SbO(PO4) (C2/c): theory against experiment

Volume
- experiment: 12.35 Å³/atom (diffraction)
- calculated, r²SCAN: 12.46 Å³/atom
- calculated, GGA-PBE: 12.91 Å³/atom
- calculated, HSE: 12.51 Å³/atom
- calculated, r²SCAN+rVV10: 12.29 Å³/atom
- calculated, PET-OMAD-S (machine-learned potential): 12.63 Å³/atom
- calculated, LDA: 12.17 Å³/atom
- calculated, SevenNet-l3i5 (machine-learned potential): 12.9 Å³/atom
- calculated, GGA-PBEsol: 12.55 Å³/atom